Simulation summary

[DFT (PBE)] SiO2 (space group P1): atomic volume = 17.4 A^3/atom [measured: volume 14.74 Å³/atom (diffraction)]
[SevenNet-0 (machine-learned potential)] Zr3HfO8 (space group Amm2), -2% uniaxial strain along [100]: atomic volume = 11.6 A^3/atom
[PET-OMAD-S (machine-learned potential)] ZnS (space group P3121) (remark: doubtful): atomic volume = 15.8 A^3/atom [measured: ZnS (4-layer polytype, P63mc): volume 19.81 Å³/atom (diffraction)]
[PBE+U] Sr3Ru2CoO9 (space group P-1): atomic volume = 12.8 A^3/atom
[DFT (PBEsol)] trigonal Mo4WZrN6 (space group P3m1), at 8 GPa: atomic volume = 9.9 A^3/atom
[GFN1-xTB (tight binding)] orthorhombic ordered AlP0.25As0.5Sb0.25 (space group Pmm2), +1% biaxial strain in the (001) plane: atomic volume = 22.4 A^3/atom
[PET-OMat-S+D3(BJ) (machine-learned potential)] rhombohedral HgCdAsBr (space group R3m): atomic volume = 31.5 A^3/atom
[MACE-MPA-0 (machine-learned potential)] monoclinic VNaS2 (space group C2/m), +3% biaxial strain in the (001) plane: atomic volume = 18.6 A^3/atom [measured: unstrained VNaS2 (R3m): volume 16.98 Å³/atom (diffraction)]
[DFT (PBEsol)] orthorhombic ordered Hf2.5Zr2.5Pt3 (space group Amm2): atomic volume = 19.0 A^3/atom
[DFT (PBE)] eta-Sn4Au (space group Ccce), -3.6% biaxial strain in the (100) plane: atomic volume = 25.4 A^3/atom [measured: unstrained Sn4Au (Aea2): volume 24.84 Å³/atom (diffraction)]
[r2SCAN meta-GGA] tetragonal ordered Hf0.8Zr0.2N (space group I4/m), -1.6% biaxial strain in the (001) plane: atomic volume = 11.3 A^3/atom
[PET-OMAD-S+D3(BJ) (machine-learned potential)] hexagonal lithium chloride (LiCl) (space group P63/mmc): atomic volume = 16.4 A^3/atom [measured: LiCl (Fm-3m): volume 17.00 Å³/atom (diffraction)]
[rSCAN] B1 zirconium nitride: atomic volume = 12.0 A^3/atom [measured: volume 11.99 Å³/atom (diffraction)]
[GFN1-xTB (tight binding)] hexagonal WSSe (space group P-6m2), P-6m2 order with 30% unlike pairs: atomic volume = 17.9 A^3/atom
[CHGNet 0.3.0 (machine-learned potential)] monoclinic AlAuCo (space group Pm), at 2.5 GPa: atomic volume = 14.3 A^3/atom
[r2SCAN meta-GGA] CaCH2O3Cl (space group C2/m), -1% biaxial strain in the (001) plane: atomic volume = 11.6 A^3/atom [measured: unstrained CaCH2O3Cl (C2/m): volume 11.88 Å³/atom (diffraction)]